First-principles data

Task: estimate the HSE06@PBE result for In2AlN3 in #164 (at 8 GPa).
Answer: theoretical energy gap 2.5 eV

Q: What does PET-OMat-S (machine-learned potential) give for CSi7 in #38?
A: The lowest zone-center optical phonon frequency (negative if imaginary) is 85.84 1/cm.

Task: estimate the PBE result for SnPbGeSi3N8 in #6 ((001) biaxial strain, ε = -1%).
Answer: first-shell Pb bond distance (max.) 2.233 angstrom and strain perpendicular to the (001) plane 0.693 %

Q: What does MACE-MPA-0 (machine-learned potential) give for NaBiTe2 in #166?
A: The energy relative to the P4/mmm phase is -123.4 meV/atom.

Q: What does PBE give for C1b AuMnSb (remark: not the ground state)?
A: The magnetic moment is 1.5 μB/atom.

Task: estimate the PBEsol result for WCo5 in #47.
Answer: theoretical energy gap 0.0 eV

Q: What does LDA give for CdHfCl6 in #166?
A: The m_h* (harmonic average over directions) is 3.713 m_0.

Q: What does LDA give for Mo2Se3Te in #156 ((0001) biaxial strain, ε = -2%)?
A: The theoretical minimum direct band gap is 1.115 eV.
Experiment gives Mo2Se3Te (alloy, P63/mmc) an optical gap of 1.42 eV (1 layer, photoluminescence peak).

Q: What does PET-MAD-S 1.6 (machine-learned potential) give for lanthanum copper oxysulfide in #129 ([110] axis strained by +3%, remaining dimensions unchanged)?
A: The energy difference ΔE with respect to the unstrained lattice is 6.963 meV/atom and the uniaxial stress (tension positive) is 4.259 GPa.

Task: estimate the MACE-MPA-0 (machine-learned potential) result for cubic yttria ((001) biaxial strain, ε = +1.2%).
Answer: energy difference ΔE with respect to the unstrained lattice 2.904 meV/atom and average in-plane normal stress (+ tensile, − compressive) 2.503 GPa

Q: What does r2SCAN give for vanadium nitride in #225 (using the NbN cell parameters)?
A: The magnetic moment is 0.9 μB/atom.

Q: What does HSEsol give for CdMnSSe in Cm (+1.2% shear strain between [010] and [001])?
A: The magnetic moment is 0.0 μB/atom.